{"formula": "orthorhombic Fe-Co-Pt compound Fe3Co4Pt", "sg": "Cmmm, #65", "case": "+1.2% [001] uniaxial strain", "xc": "DFT-PBEsol", "d_max from Pt to its first coordination shell [angstrom]": 2.711, "average lateral strain [%]": -0.454}
{"formula": "monoclinic AlCl3 (aluminum chloride)", "sg": "C2/m, #12", "case": "biaxially strained by -2% in the (001) plane", "xc": "r²SCAN+rVV10", "calculated bandgap [eV]": 5.76}
{"formula": "monoclinic hafnium iridium nickel silicide HfIr2NiSi4", "sg": "Pm, #6", "case": "biaxially strained by +1.6% in the (010) plane", "xc": "DFT-PBEsol", "DOS within ~0.2 eV of EF [states/eV per atom]": 0.525}
{"formula": "trigonal scandium indium nitride Sc2InN3", "sg": "P-3m1, #164", "xc": "DFT-PBE", "length of lattice vector a [angstrom]": 3.255, "lattice parameter c [angstrom]": 7.870, "D_calc [g/cm³]": 5.675, "mean NN distance [angstrom]": 2.273, "min. N–1NN distance [angstrom]": 2.255, "d_max from N to its first coordination shell [angstrom]": 2.336}
{"formula": "delta-WN", "sg": "P-6m2", "case": "-1% biaxial strain in the (11-20) plane", "experiment": "unstrained WN (P-6m2): volume = 10.23 Å³/atom (diffraction)", "xc": "DFT-PBEsol", "cell volume per atom [Å³ per atom]": 10.0}
{"formula": "CdSnO2", "sg": "P4/nmm", "case": "at 1 GPa", "xc": "DFT (LDA)", "electron effective mass [mₑ]": 0.57}
{"formula": "CoCu3", "sg": "Pmmm", "xc": "DFT-PBEsol", "length of lattice vector a [angstrom]": 2.454, "b [angstrom]": 3.599, "lattice parameter c [angstrom]": 5.032, "D_calc [g/cm³]": 9.324, "mean NN distance [angstrom]": 2.454, "min. Cu–1NN distance [angstrom]": 2.454}
{"formula": "monoclinic Ti6CN5", "sg": "C2/m, #12", "xc": "DFT (r2SCAN)", "remark": "doubtful: it includes the strain energy of another functional's geometry", "enthalpy of formation [eV per atom]": -1.82}
{"formula": "ZnTe", "sg": "F-43m", "case": "+3.6% biaxial strain in the (001) plane, other dimensions held", "experiment": "unstrained ZnTe (zinc blende, F-43m): highest zone-centre phonon = 177 cm⁻¹ (single crystal, 300 K, off-resonance Raman)", "xc": "DFT-PBE", "remark": "without LO-TO splitting", "highest optical phonon frequency at Γ [cm-1]": 149}
{"formula": "tetragonal platinum nickel germanide PtNiGe", "sg": "I-4m2, #119", "case": "biaxially strained by -1.5% in the (001) plane", "xc": "SevenNet-l3i5 (machine-learned potential)", "energy difference ΔE with respect to the unstrained lattice [meV per atom]": 1.043, "average in-plane stress (tensile positive) [GPa]": -0.845}
{"formula": "orthorhombic vanadium hafnium iridium oxide VHf2IrO8", "sg": "Imm2, #44", "case": "at 10 GPa", "xc": "DFT-PBEsol", "calculated bandgap [eV]": 0.00}
{"formula": "Ni3Al5", "sg": "P4/mmm", "case": "-2% biaxial strain in the (001) plane", "xc": "DFT-PBEsol", "cell volume per atom [Å³ per atom]": 12.6}